Calculated properties

According to Stillinger-Weber (force field), Cd2Hg2ZnSe5 in Cm (-1.5% biaxial strain in the (001) plane) has an average volume per atom of 26 A^3/atom. According to MACE-MPA-0+D3(BJ) (machine-learned potential), InN4Sc3 in Pm-3m (-1% uniaxial strain along [111]) has an elastic strain energy of 1.335 meV atom⁻¹ and a σ_uniaxial (tensile > 0) of -3.712 GPa. At the PET-MAD-S 1.6 (machine-learned potential) level, Ag2S4SnZn in Pc (+1.5% biaxial strain in the (001) plane) shows a lowest q = 0 optical phonon frequency ν_opt (minus sign if imaginary) of 29.70 cm-1. According to GGA-PBEsol, CsLiNaS4Ta in I-4 has a bulk modulus of 24 GPa. According to rMS-RPBEl, C2SiTi in P63mc (-4.5% biaxial strain in the (10-10) plane) has an elastic strain energy of 52.05 meV atom⁻¹ and an average in-plane stress (σxx + σyy)/2 (tensile > 0) of -15.87 GPa. At the r²SCAN level, catangasite (Ca3Ga3O14Si2Ta) (remark: without LO-TO splitting) shows a maximum zone-center phonon frequency (no LO-TO splitting) of 998 cm-1. According to RS-DDH, GeSe4Sr2 in P21/m has a calculated energy gap of 2.6 eV. Experiment gives GeSe4Sr2 (Ama2) a band gap of 2.0 eV (optical). At the BEEF-vdW level, AlAsBSb in Pmm2 shows a heat of formation of 0.2 eV/atom. According to PBE0, CaGaGeH in P3m1 has a calculated energy gap of 1.6 eV. According to HSE06, bcc W (+1% uniaxial strain along [111]) has a calculated energy gap of 0.0 eV. When unstrained W (Im-3m) is measured, the band gap is 0 eV (a metal, no gap). At the r2SCAN+D3(BJ) level, Br3Rh in C2/m shows a calculated smallest valence-to-conduction band gap at the same k-point of 1.585 eV. At the LDA level, AuInSn2 in P4/mmm (remark: without LO-TO splitting) shows a maximum zone-center phonon frequency (no LO-TO splitting) of 131 cm-1. At the HSE06 level, Al5Ni in P-3m1 shows a heat of formation of -0.2 eV/atom. According to GFN1-xTB (tight binding), Ru7Rh in Cmm2 has an average volume per atom of 14 A^3/atom. At the GGA-PBEsol level, Cr3N2 in R-3m (-2.4% uniaxial strain along [1-100], other dimensions held) shows a lowest q = 0 optical phonon frequency ν_opt (minus sign if imaginary) of 183.4 cm-1. At the MS0 level, BiRhZr in F-43m shows a calculated smallest valence-to-conduction band gap at the same k-point of 1.351 eV.